At the DFT (LDA) level, rubidium nickel fluoride [Pm-3m] shows a unit-cell edge length a of 3.955 Å, a ρ of 5.399 g/cm^3 and a mean distance to the closest neighbouring atom of 2.141 Å. Experimentally, it has a = 4.074 Å. Experimentally, RbNiF3 (6H, P63/mmc) has a density of 4.74 g/cm³ (powder, X-ray density, X-ray diffraction).
According to PET-OMat-S (machine-learned potential), 2H-CuAlO2 [P63/mmc] (remark: without LO-TO splitting) has a highest Γ-point phonon frequency of 818 1/cm. As measured, CuAlO2 (rhombohedral delafossite, R-3m) has a highest zone-centre phonon of 767.2 cm⁻¹ (Raman spectroscopy).
According to DFT-PBE, cesium lead fluoride [Pm-3m] (on the lattice of CsCaF3) has a mh* (harmonic average over directions) of 0.252 m0.
At the PET-OMat-S (machine-learned potential) level, Hg2STe2Zn [P3m1] shows an average volume per atom of 31 Å3/atom.
At the DFT-r2SCAN level, Hf5Ga3 [P63/mcm] (+1.2% biaxial strain in the (0001) plane) shows a calculated band gap Eg of 0.0 eV.
According to PET-MAD-S 1.6 (machine-learned potential), intermetallic LaIr3Pb2 [P6/mmm] has an E_form of -0.1 eV atom⁻¹.
At the DFT-PBEsol level, As3Ga7P4 [R3] (+0.5% biaxial strain in the (0001) plane) shows a ΔE vs. the undeformed cell of 0.615 meV atom⁻¹ and a half-trace of the in-plane stress tensor (compression negative) of 0.905 GPa.
At the MACE-MPA-0 (machine-learned potential) level, the scandium gallium oxide ScGa3O6 [P-3m1] shows an average volume per atom of 11 Å3/atom.
According to DFT-PBEsol, the sodium copper oxide Na3CuO2 [Ibam] has a calculated band gap Eg of 1.2 eV.
According to SCAN, a sheet of Sn3SSe5 (remark: doubtful) has a VBM depth below vacuum of 6.4 eV.
According to DFT-PBEsol, CHf2N [P4/mmm] (-0.8% biaxial strain in the (001) plane) has a unit-cell edge length a of 3.191 Å, a length of lattice vector c of 4.560 Å, a ρ of 13.70 g/cm^3, a mean distance to the closest neighbouring atom of 2.256 Å, a minimum first-shell distance around N of 2.256 Å and a largest N–ligand distance in the first coordination shell of 2.280 Å.
According to GLLB-SC, arsenic trisulfide [P-1] (-2.25% uniaxial strain along [100]) has a CBM effective mass of 0.78 m0.
At the DFT-r2SCAN level, a sheet of Hf4Se4TeS3 (remark: doubtful: it includes the strain energy of another functional's geometry) shows an E_form of -1.6 eV atom⁻¹.
According to DFT-PBE, cubic hafnium oxide has a calculated smallest valence-to-conduction band gap at the same k-point of 3.798 eV. In experiments on HfO2 (monoclinic, P21/c), the smallest direct gap is 5.61 eV (powder, 300 K, diffuse reflectance).
At the PET-OMat-S (machine-learned potential) level, the hafnium titanium sulfide HfTiS4 [I-4m2] (+0.5% biaxial strain in the (100) plane) shows a ΔE vs. the undeformed cell of 0.385 meV atom⁻¹ and a half-trace of the in-plane stress tensor (compression negative) of 0.551 GPa.
According to PBE+D3(BJ), the mercury zinc sulfide HgZnS2 [P63mc] has a min. optical phonon freq. at Γ (imag. as negative) of 23.08 1/cm.
At the DFT-PBE level, the tungsten nickel germanide WNiGe [P4/nmm] shows an E_form of 0.0 eV atom⁻¹.
According to DFT-r2SCAN, TaVRe [Imma] (+2% uniaxial strain along [001], other dimensions held) has a DOS within ~0.2 eV of EF of 0.804 states/eV per atom.
According to DFT-r2SCAN, copper(I) bromide [Fm-3m] has a mh* (harmonic average over directions) of 0.691 m0. In experiments on CuBr (F-43m), the hole mass is 1.4 m_e (weighted average).
According to DFT-PBE, the tungsten carbide W4C3 [R-3m] (on the lattice of Nb4C3) has a DOS within ~0.2 eV of EF of 0.631 states/eV per atom.
At the MACE-MPA-0 (machine-learned potential) level, C3N3NbV5 [P3m1] shows a bulk modulus B of 305 GPa.
According to PBEsol+D3(BJ), NaCl-type cesium bromide has an average volume per atom of 44 Å3/atom.
According to DFT-PBEsol, a 2D form of vanadium disulfide has a near-EF spin polarization of -0.54 %.
According to MS2, manganese(II) bromide [C2/m] has a maximum spin magnetic moment on a single atom of 4.477 Bohr magnetons. Experiment gives MnBr2 (CdI2 type, P-3m1) an ordered moment of 5 μB (for Mn).
At the DFT-PBEsol level, Ru3Ga [I4/mmm] shows an average volume per atom of 14 Å3/atom.
At the DFT-PBE level, LiLaPbP2 [Pmmm] (-2.25% biaxial strain in the (001) plane) shows an average volume per atom of 21 Å3/atom.
At the MACE-MPA-0 (machine-learned potential) level, the indium gallium aluminum antimonide InGaAlSb3 [P3m1] shows a Voigt–Reuss–Hill shear modulus of 22.09 GPa, an isotropic Young's modulus in the Voigt–Reuss–Hill (VRH) scheme of 57.15 GPa, a C11 of 81.26 GPa, a C12 of 30.85 GPa, a C13 of 25.75 GPa and a C33 of 88.07 GPa.
At the DFT-PBE level, B1 magnesium selenide (+2.4% biaxial strain in the (111) plane) shows an average volume per atom of 22 Å3/atom.
At the PET-OMat-S (machine-learned potential) level, Ge3N8Si3 [P-6] (+1% uniaxial strain along [0001]) shows an average volume per atom of 12 Å3/atom.
According to DFT-PBE, the scandium yttrium aluminum nitride Sc4YAlN6 [C2] has a mean bond length between the Y site and its 6 nearest neighbours of 2.331 Å.
At the PET-OMat-S (machine-learned potential) level, the sodium scandium bismuth antimonide Na2ScBiSb [P4/nmm] (+2.4% biaxial strain in the (001) plane, other dimensions held) shows a ΔE vs. the undeformed cell of 10.90 meV atom⁻¹ and a half-trace of the in-plane stress tensor (compression negative) of 2.101 GPa.
According to DFT-PBEsol, PtHg2 [P4/mmm] (remark: without LO-TO splitting) has a highest Γ-point phonon frequency of 168 1/cm.